orthorhombic GeS2 (space group Cmc21) | rVV10 | average volume per atom: 20.4 Å3/atom; vs measured: GeS2 (I-42d): volume = 22.88 Å³/atom (diffraction)
trigonal CsGeSbI6 (space group P312), at 1 GPa | HSE06 | average volume per atom: 46.0 Å3/atom
tetragonal Cs2TlVSe4 (space group I-42m), uniaxial strain ε = -0.75% along [110] | PBEsol | average volume per atom: 34.0 Å3/atom
ScTiN (space group P-6m2) | r2SCAN+D3(BJ)-ATM | average volume per atom: 13.7 Å3/atom